With HSE06+D3, we obtain for Mn7SiO12 [I41/acd] (remark: D3 may have made this false) a theoretical least direct gap of 1.88 eV.

Calculations on SrGa2S4 [Fddd] (at the r²SCAN equilibrium geometry) with HISS yield a theoretical least direct gap of 4.45 eV.

Calculations on zinc-blende ZnS [F-43m] with r2SCAN0 yield a theoretical least direct gap of 4.38 eV. Experimentally, it has a band gap of 3.6 eV (sphalerite, at Γ).

Calculations on Cs2NaBiCl6 [Fm-3m] (r2SCAN+rVV10 optimized structure) with DD-RSH-CAM with spin-orbit coupling yield a theoretical least direct gap of 5.64 eV.

Calculations on Sr2SnS3F2 [Pnma] (at the r²SCAN equilibrium geometry) with G0W0@r2SCAN, plus r2SCAN's shift by spin-orbit coupling yield a theoretical least direct gap of 3.92 eV.

Calculations on Heusler Ru2HfSn [Fm-3m] with r2SCANh yield a theoretical least direct gap of 0.38 eV.

Calculations on Li2GeO3 [Cmc2_1] with MS2 yield a theoretical least direct gap of 4.16 eV. When it is measured, the optical gap is 6.0 eV.

Calculations on α-FeP4 (at the r²SCAN equilibrium geometry) with HSE06 with spin-orbit coupling yield a theoretical least direct gap of 2.14 eV. Experiment gives FeP4 (P21/c) a band gap of 0.32 eV (monoclinic, 300 K, thermal gap, twice the resistivity activation energy, resistivity vs temperature).

With HLE17, we obtain for calomel (HgCl) (r2SCAN+rVV10 optimized structure) a theoretical least direct gap of 3.17 eV.

With DD-r2SCANH with spin-orbit coupling, we obtain for ferroelectric Sn2P2S6 (at the r²SCAN equilibrium geometry) a theoretical least direct gap of 3.22 eV.

With evGW0, we obtain for ZrW2O8 [P213] (on the r2SCAN structure) a theoretical least direct gap of 6.44 eV. When it is measured, the band gap is 4.0 eV.

With r2SCAN+rVV10, corrected for spin-orbit coupling, we obtain for AuTeI [P2_1/c] a theoretical least direct gap of 0.99 eV. When it is measured, the optical gap is 0.9 eV (approximate value, spectral reflectance).